First-principles data

When BaLi4As2 (#166) is calculated with PET-OMat-S (machine-learned potential), the lowest ω_opt(Γ) (< 0 if imaginary) is 73.68 cm^-1.

When NbSi (#221) is calculated with r2SCAN+rVV10 (remark: doubtful: it includes the strain energy of another functional's geometry), the formation energy is -0.15 eV atom⁻¹.

We ran r²SCAN on Y2IrCuC (#123) and found that its mass per unit volume is 7.888 g cm⁻³, its mean NN distance is 2.381 angstrom, its lattice parameter a is 4.955 angstrom, its cell parameter along the c axis is 3.820 angstrom and its mean distance d_avg of the 22 nearest atoms from the Cu site is 3.573 angstrom.

When FeIn3 (P42/mnm) is calculated with MACE-MPA-0 (machine-learned potential), the mean atomic volume is 21.6 Å³ per atom.

We ran HSE06 on Al3BNP3 (#8) (at 2 gigapascals) and found that its theoretical smallest direct gap is 0.927 eV.

We ran MS1 on NbNi2 (#71) ((001) biaxial strain, ε = +3.6%) and found that its mean atomic volume is 13.3 Å³ per atom.

When ordered Mo0.25W0.75O3 (#6) (+1.6% equibiaxial strain in (001), other strain components zero) is calculated with rev-vdW-DF2, the theoretical smallest direct gap is 1.161 eV.

We ran HSE06 on Li4AgAu3S4 (#12) (remark: doubtful: it includes the strain energy of another functional's geometry) and found that its mixing energy relative to LiAgS and LiAuS in the Cmme structure is -3.795 meV per atom.

We ran HSE06+BSE on RbBeCl3 (Cmc21) (+1.6% uniaxial strain along [001]) and found that its BSE refractive index at 589 nm is 1.753.

When WRh3 (#139) (at 5 gigapascals) is calculated with WC, the mean atomic volume is 13.9 Å³ per atom. When WRh3 (P63/mmc) at ambient pressure is measured, the volume is 14.00 Å³/atom (diffraction).

We ran WC on YScO2S (#99) and found that its formation energy is -3.18 eV atom⁻¹.

When W3Al2 (#127) is calculated with r²SCAN, the average DOS within approximately ±0.2 eV of the Fermi level is 0.620 states/eV per atom.